[DFT-PBE] Ga₂AlS₃Cl₃ (space group P1): net magnetization = 0.00 μ_B/atom
[DFT-PBE] LiCa₂Pt (space group Fm-3m): net magnetization = 0.00 μ_B/atom
[DFT-r2SCAN] AgHgAsS3 (space group Cc): net magnetization = 0.00 μ_B/atom
[r2SCAN+U] AgCoF₃ (space group C2/m) (remark: the magnetic order is undecided): net magnetization = 0.60 μ_B/atom
[DFT-r2SCAN] NiSiP (space group P2₁3): net magnetization = 0.00 μ_B/atom
[DFT-r2SCAN] CaScZrN₃ (space group P3m1): net magnetization = 0.00 μ_B/atom
[DFT-PBE] CaTaN₂ (space group R-3m): net magnetization = 0.00 μ_B/atom
[DFT-r2SCAN] AgF3 (space group C2/c): net magnetization = 0.00 μ_B/atom
[DFT-r2SCAN] Ba₃GeWO₈ (space group R3m): net magnetization = 0.00 μ_B/atom
[DFT-r2SCAN] SrCdSbH (space group P4/nmm): net magnetization = 0.00 μ_B/atom
[r2SCAN+rVV10] CsCu₂F₅ (space group I4₁md): net magnetization = 0.00 μ_B/atom
[DFT-r2SCAN] RbPt₄Tl (space group Cmmm): net magnetization = 0.00 μ_B/atom
[DFT-PBE] MgMnN2 (space group Fd-3m): net magnetization = 0.00 μ_B/atom
[DFT-r2SCAN] Pd₂MnSn (space group Fm-3m): net magnetization = 1.10 μ_B/atom; vs experimental value: saturation moment per atom 1.058 μB (saturation magnetisation)
[r2SCAN+U] ZnMo₂O₄ (space group Fd-3m): net magnetization = 0.00 μ_B/atom
[r2SCAN+rVV10] Na4MoFe2As4 (space group P-42m): net magnetization = 0.00 μ_B/atom